Computed values

Formula & Symmetry & System & Functional & Remark & Result & measured \\
\hline
monoclinic scandium hafnium telluride (ScHf3Te2) & C2/m, #12 & - & r²SCAN+rVV10 & - & volumetric mass density 9.44 g/cm3; E_compound − E_competing phases 29 meV atom⁻¹; E_coh per atom 5.61 eV atom⁻¹; D(EF) 0.66 per eV per atom & - \\
rhombohedral sodium manganese chromium iodide (NaMnCrI6) & R3, #146 & - & r2SCAN & - & theoretical electronic band gap 0.9 eV & - \\
tetragonal SnMg2GeP4 & I-4, #82 & - & r²SCANh & - & atomic volume 23 A^3/atom & - \\
tetragonal lead iron rhenium oxide (Pb2FeReO6) & P4/mmm, #123 & - & r²SCAN+U & - & atomic volume 13 A^3/atom & - \\
Cu4Au2O7 & C2 & - & r2SCAN & - & theoretical electronic band gap 0.7 eV & - \\
cubic triiron silicide & Pm-3m, #221 & - & r2SCAN & - & atomic volume 12 A^3/atom & Fe3Si (Fm-3m): volume = 11.24 Å³/atom (diffraction) \\
cubic Dy2SiTe & Fd-3m, #227 & - & r2SCAN & 4f moments left out & net spin moment 0.0 Bohr magnetons per atom & - \\
cubic potassium copper fluoride & Pm-3m, #221 & - & HSE06 & - & theoretical electronic band gap 1.8 eV & - \\
Sr3Fe2O5I2 & I4/mmm & transition: Néel & r²SCAN linear response & - & linear-response Curie–Weiss temperature ΘCW -1185 K; linear-response magnon bandwidth W 125 meV; magnon velocity from linear response 44.3 km/s & - \\
Na2GeN2 & I-42d & - & HSE06 & - & net spin moment 0.0 Bohr magnetons per atom & - \\
triclinic sodium silver lead fluoride (NaAgPb2F11) & P-1, #2 & - & r2SCAN & - & net spin moment 0.0 Bohr magnetons per atom & - \\
LiAlSe2 & I-42d & - & HSEsol & - & net spin moment 0.0 Bohr magnetons per atom & - \\
tetragonal silver cadmium oxide (Ag2CdO4) & I4_1/a, #88 & - & an optimally tuned hybrid with spin-orbit coupling & - & theoretical electronic band gap 1.8 eV & - \\
orthorhombic cobalt iron vanadium oxide (CoFeVO4) & Imma, #74 & - & r²SCAN+U & - & energy of bipolar splitting 0.00 eV & - \\
cubic Lu-Ta-Os compound LuTaOs2 & Pm-3m, #221 & - & r2SCAN & - & net spin moment 0.0 Bohr magnetons per atom & - \\
orthorhombic aluminum niobate & Pnnm, #58 & - & r²SCAN+rVV10 & - & net spin moment 0.0 Bohr magnetons per atom & - \\